Simulation summary

At the MACE-MPA-0 (machine-learned potential) level, hexagonal ordered Si0.5Ge0.5 [P-6m2, hexagonal] (+2.4% biaxial strain in the (0001) plane) shows a cell volume per atom of 22.7 A^3/atom. Experimentally, ZnGeAs2 (I-42d) has a volume of 22.40 Å³/atom (diffraction). According to PBEsol, chalcopyrite ZnGeAs2 [I-42d, tetragonal] has a cell volume per atom of 22.4 A^3/atom. At the PBE level, SrAg3 [Pm-3m] shows a cell volume per atom of 23.9 A^3/atom. According to LDA, HfSiC2 [P3m1] has a cell volume per atom of 12.7 A^3/atom. According to GFN1-xTB (tight binding), cubic Ti3InN4 [Pm-3m, cubic] has a cell volume per atom of 8.5 A^3/atom. At the r2SCAN level, tetragonal NbZrN2 [P4/nmm, tetragonal] shows a cell volume per atom of 11.4 A^3/atom. Experiment gives unstrained PdCu3 (Pm-3m) a volume of 12.56 Å³/atom (diffraction). At the r2SCAN level, L12 PdCu3 (+1.6% biaxial strain in the (001) plane) shows a cell volume per atom of 12.5 A^3/atom. Measurements on MgS (Fm-3m) at ambient pressure find a volume of 17.61 Å³/atom (diffraction). At the revTPSS level, rock-salt MgS [Fm-3m] (at 5 GPa) shows a cell volume per atom of 16.7 A^3/atom. Experiment gives GaP (F-43m) a volume of 20.24 Å³/atom (diffraction). According to PBEsol, GaP has a cell volume per atom of 20.1 A^3/atom. At the r2SCAN level, NiCuAl2 [P4/mmm] shows a cell volume per atom of 12.3 A^3/atom. According to PET-OMAD-S+D3(BJ) (machine-learned potential), rhombohedral AlBNAs [R3m, rhombohedral] (-2% uniaxial strain along [0001]) has a cell volume per atom of 11.9 A^3/atom. At the PET-OMat-S (machine-learned potential) level, rhombohedral TaVMoC2 [R3m, rhombohedral] shows a cell volume per atom of 11.6 A^3/atom. According to PBEsol+D3, hexagonal KCuP [P63/mmc, hexagonal] has a cell volume per atom of 21.8 A^3/atom. At the PBEsol level, β-MgPd3 shows a cell volume per atom of 14.9 A^3/atom. In the lab, LaBr3 (P63/m) shows a volume of 30.98 Å³/atom (diffraction). According to RPBE, hexagonal LaBr3 [P63/m] has a cell volume per atom of 34.1 A^3/atom. According to LDA, Heusler HfPd2Al [Fm-3m, cubic] has a cell volume per atom of 15.6 A^3/atom.